Simulation summary

Calculations on InBi (P4/nmm) with r2SCAN+rVV10 yield a ΔE_f of -0.03 eV per atom.
With r2SCAN, we obtain for CaPt (Pm-3m) an atomic volume of 20.8 Å³ per atom.
Measurements on Mg3Ir (P63/mmc) find a volume of 18.43 Å³/atom (diffraction). Calculations on Mg3Ir (P63/mmc) with PBE yield an atomic volume of 18.8 Å³ per atom.
With r2SCAN, we obtain for K3BC2N2 (Cm) a static dielectric constant of 7.4.
With an independent-particle absorption spectrum (r2SCAN, shifted to G0W0's gap), we obtain for K4TaSe4F (P-43m) (gap: G0W0, wavelength: 589, thickness: 500) a calculated absorption onset relative to the band gap of 0.13 eV, a n at 589 nm of 1.91 and a birefringence at 589 nm of 0.000.
Calculations on ordered Na0.5Li0.5I (Pna21) with r2SCAN+rVV10 yield a magnetic moment of 0.00 μB/atom.
With HSE06, we obtain for Cd2ScSbO6 (R-3) a ΔE_f of -1.90 eV per atom.
Calculations on Pd2Te (P4/nmm) with r2SCAN yield a signed distance to the hull of all other phases (positive above) of 69 meV atom⁻¹ and a N(E_F) of 0.53 per eV per atom.
Calculations on Y2ZrN3 (Immm) with r2SCAN yield a calculated density of 6.33 g/cm3, a signed distance to the hull of all other phases (positive above) of 14 meV atom⁻¹, a cohesion energy of 6.68 eV per atom and a N(E_F) of 0.19 per eV per atom.
Calculations on SrTe3 (Cmcm) with r2SCAN+rVV10 yield an atomic volume of 33.3 Å³ per atom.
Calculations on Ca3SbF4 (P4/mmm) with r2SCAN+rVV10 yield a ΔE_f of -3.49 eV per atom.
With r2SCAN, we obtain for ScCuH (P4/nmm) a room-temperature resistivity of 15.8 μΩ cm.
Calculations on Na3AlTa2O8 (Pmc21) with r2SCAN yield an atomic volume of 11.9 Å³ per atom.
Calculations on La3Cr2N6 (I4/mmm) with r2SCAN yield a largest atom-resolved magnetic moment of 1.22 μB, a saturation magnetization of 0.00 T, a magnitude of the spin polarization at the Fermi level of 0.0 % and an energy by which FM order is favored over the best competing order of -7 meV per magnetic atom.
Calculations on ordered Mg0.5Hg0.5CO3 (R-3) with HSE06, on the structure from r2SCAN, of the electrons alone, at long wavelengths yield a birefringence at the HSE06 level of 0.232 and a HSE06 refractive index of 1.773.
Calculations on MnAs2O6 (P-31m) with r2SCAN+U yield a magnetic moment of 0.00 μB/atom.
With r2SCAN, we obtain for Tl2Zr(BO3)2 (R-3m) a ΔE_f of -2.45 eV per atom.
Calculations on ScCu2Si2 (I4/mmm) with r2SCAN+rVV10 yield a calculated density of 5.27 g/cm3, a signed distance to the hull of all other phases (positive above) of -36 meV atom⁻¹, a cohesion energy of 4.96 eV per atom and a N(E_F) of 0.20 per eV per atom.
With r2SCAN, of the electrons alone, at long wavelengths, we obtain for Sr4Re7O28Cl (P2) a refractive index (RI) of 1.542 and a birefringence Δn of 0.017.
With r2SCAN, we obtain for CaRh2Sn (Fm-3m) an atomic volume of 17.5 Å³ per atom.
With r2SCAN, we obtain for KWB3O8 (P1) a ΔE_f of -2.44 eV per atom.
With r2SCAN+rVV10, we obtain for H3B3O3 (R3) a magnetic moment of 0.00 μB/atom.
With r2SCAN, we obtain for NaLaRuH6 (F-43m) a ΔE_f of -0.60 eV per atom.
With HSE06, we obtain for Ag2HgF4 (P43212) a calculated direct band gap of 1.62 eV.
With r2SCAN, for the best-conducting or the mean polarisation, we obtain for ScIrSn4 (P4/nbm) a first plasmon energy E_p (best-conducting or mean polarisation) of 15.42 eV.
With r2SCAN, we obtain for LiTlCdO3 (Pmn21) an atomic volume of 12.4 Å³ per atom.
With r2SCAN+rVV10, we obtain for Cd2Cl3 (C2/m) a ΔE_f of -1.25 eV per atom.
Calculations on La2ZnO4 (I4/mmm) with r2SCAN yield a conduction-band density of states effective mass of 0.36 m0, a m*_e along the lightest axis of 0.31 m0, a largest principal value of the conduction-band effective mass tensor of 0.53 m0, an energy separation to the next conduction band at the CBM of 2.97 eV, a density of states effective mass of holes m_dh of 2.26 m0 and a m_h* along the lightest direction of 0.50 m0.
With r2SCAN+rVV10, we obtain for Li2ZrO3 (C2/m) an atomic volume of 10.2 Å³ per atom.
With r2SCAN+rVV10, we obtain for BeTeCl2 (I-4m2) a calculated density of 3.78 g/cm3, a signed distance to the hull of all other phases (positive above) of 55 meV atom⁻¹, a cohesion energy of 3.48 eV per atom and a N(E_F) of 0.13 per eV per atom.
With r2SCAN, we obtain for CaCu (Cmcm) an atomic volume of 23.6 Å³ per atom.
Calculations on BiSI (Pnma) with r2SCAN+rVV10 with independent particles and r2SCAN+rVV10's gap, at long wavelengths yield a zero-frequency birefringence at the independent-particle level of 0.265 and a long-wavelength refractive index (IPA) of 2.93.